How well do first-principles methods describe CaNiAl9 (P63/mmc)?

Lattice constant c: measured: 7.946 Å (diffraction) | calculated: PBE 7.945 Å
Lattice constant a: measured: 7.6 Å (diffraction) | calculated: PBE 7.564 Å
Volume: measured: 18.07 Å³/atom (diffraction) | calculated: r2SCAN 17.58 Å³/atom; PBE 17.9 Å³/atom